We ran HSE06 on NaLi2AsO4 (Pmn21) and found that its net magnetic moment μ is 0.00 μ_B/atom.

We ran r2SCAN on AuSn5As4 (I4/mmm) and found that its ΔE_f is -0.05 eV per atom.

We ran r2SCAN+rVV10 on Pb2YSbO6 (C2/c) and found that its G is 59 GPa and its elastic modulus (E) is 154 GPa.

When the (110) surface of MnGe2 (I4/mcm) is calculated with r2SCAN, the γ_surf is 0.99 J/m².

When LuMn3B2 (P6/mmm) is calculated with r2SCAN, the cell volume per atom is 11.9 Å3/atom.

We ran r2SCAN on CaV4Se8 (F-43m) and found that its volumetric mass density is 4.87 g/cc, its decomposition energy (negative if stable) is 137 meV per atom and its cohesive energy per atom is 4.16 eV per atom.

We ran Boltzmann equation in r2SCAN+rVV10, with Si's mass set to 72.6 on Sr4SiP4 (P-43n) (temperature: 300, mass of: Si, mass: 72.6) and found that its wave-like tunneling fraction of the lattice thermal conductivity at 300 K from the Boltzmann transport equation in r2SCAN with the mass of one element altered is 12.21 %, its four-phonon contribution to the total scattering rate of heat-carrying phonons at 300 K with one element's mass modified (BTE, r2SCAN) is 2.8 %, its phonon mean free path at 50% cumulative lattice thermal conductivity at 300 K (BTE, r2SCAN, one element's mass changed) is 150.6 nm, its r2SCAN phonon thermal conductivity in the a direction at 300 K from Boltzmann transport theory with one element's mass artificially altered is 3.84 W m-1 K-1, its b-axis lattice thermal conductivity at 300 K (BTE, r2SCAN) with the atomic mass of one element changed is 3.84 W m-1 K-1 and its lattice thermal conductivity along the c axis at 300 K (BTE, r2SCAN, one element's mass modified) is 3.84 W m-1 K-1.

We ran r2SCAN on a β-MgPd3(111) slab and found that its γ_surf is 1.37 J/m².

When a Pd4AuB(11-1) slab (C2/m) is calculated with r2SCAN, the γ_surf is 1.59 J/m².

When Ta2Al4C5 (R-3m) is calculated with r2SCAN+rVV10, the volumetric mass density is 7.17 g/cc, the decomposition energy (negative if stable) is 45 meV per atom, the cohesive energy per atom is 6.73 eV per atom and the density of states at the Fermi energy is 0.13 per eV per atom.

When V3MoO6 (R32) is calculated with r2SCAN, the G is 61 GPa and the elastic modulus (E) is 168 GPa.

When an AgSnTe2(101) slab (P4/mmm) is calculated with r2SCAN+rVV10 (remark: perhaps lowered by a distortion), the γ_surf is 0.48 J/m².

We ran AMSET (on r2SCAN's bands) on BGO (Bi4Ge3O12) (I-43d) and found that its electron mobility in the photodiode is 10.8 cm² V⁻¹ s⁻¹ and its μ_p in the photodiode is 2.5 cm² V⁻¹ s⁻¹.

We ran HSE06 on rock-salt strontium sulphide (Fm-3m) and found that its calculated electronic band gap is 3.44 eV. In experiments on it, the band gap is 4.3 eV (rock salt, indirect).

When Li2WS4 (P-42m) is calculated with TASK, the calculated difference between the minimum direct gap and the fundamental gap with the TASK functional is 0.47 eV.

We ran r2SCAN, from the optical spectrum on MgNi12Al3 (P4/mmm) and found that its ħω_p (Drude) is 3.99 eV.

We ran at 0 K, r2SCAN on aluminum arsenide (AlAs) and found that its largest clamped electro-optic coefficient is 1.11 pm/V, its maximum clamped EO figure of merit n³r/ε_r (ε_r in the field direction) is 2.55 pm/V and its clamped n³r along the optimal direction is 26.0 pm/V.

We ran Boltzmann equation in r2SCAN+U on ZnV3O8 (Iba2) and found that its wave-like tunneling fraction of the lattice thermal conductivity at 300 K from the Boltzmann transport equation with r2SCAN+U is 32.96 % and its average phonon linewidth-to-frequency ratio at 300 K from the Boltzmann transport equation with r2SCAN+U is 2.79 %.

When Ba4FeTaO8 (Cmmm) is calculated with Boltzmann equation in r2SCAN+U, the wave-like tunneling fraction of the lattice thermal conductivity at 300 K from the Boltzmann transport equation with r2SCAN+U is 8.00 % and the average frequency-normalised phonon broadening at 300 K at the r2SCAN+U level is 2.6 %.

We ran G₀W₀@r2SCAN on Sc3ZrN4 (Cmmm) (remark: a lower bound) and found that its G0W0 hole lifetime at 2 eV is 32.9 fs and its inelastic mean free path (IMFP) of 2 eV holes from G₀W₀ is 14.5 nm.

When Mg5Zn6 (Cmmm) is calculated with r2SCAN, the net magnetic moment μ is 0.00 μ_B/atom.

We ran r2SCAN+rVV10 on the (103) surface of S (Pnnm) and found that its γ_surf is 0.15 J/m².

We ran r2SCAN+U on Sc7V9O24 (P1) (remark: the magnetic order is undecided) and found that its net magnetic moment μ is 0.45 μ_B/atom.

When the (101) surface of MgBeSn2P4 (I-4) is calculated with r2SCAN+rVV10 (remark: may be polar), the γ_surf is 1.16 J/m².

When Cu2ScTe3 (C2/m) is calculated with r2SCAN, harmonic, the RMS displacement of Cu along one axis at 298 K (r2SCAN) is 0.1198 Å.

We ran perturbation theory (r2SCAN) on CuAu-ordered copper gallium disulfide and found that its high-frequency dielectric constant ε_∞ used in the AMSET calculation is 7.4.

When ScIrAl (Pnma) (NM calculation) is calculated with r2SCAN, the B_0 is 146 GPa.

We ran HSE06 on GeTeO5 (P21) and found that its calculated electronic band gap is 3.58 eV.

We ran r2SCAN+rVV10 on scheelite zirconium germanate and found that its volumetric mass density is 6.04 g/cc, its decomposition energy (negative if stable) is -12 meV per atom and its cohesive energy per atom is 6.42 eV per atom.

We ran HSE06 on CuIn5S8 (P-42m) and found that its calculated electronic band gap is 1.54 eV. When CuIn5S8 (alloy, Fd-3m) is measured, the band gap is 1.5 eV (optical gap).

We ran r2SCAN on a ThPtSi(11-22) slab (P-6m2) and found that its γ_surf is 1.42 J/m².

When gold diantimonide (AuSb2) (Pa-3) is calculated with r2SCAN, the net magnetic moment μ is 0.00 μ_B/atom.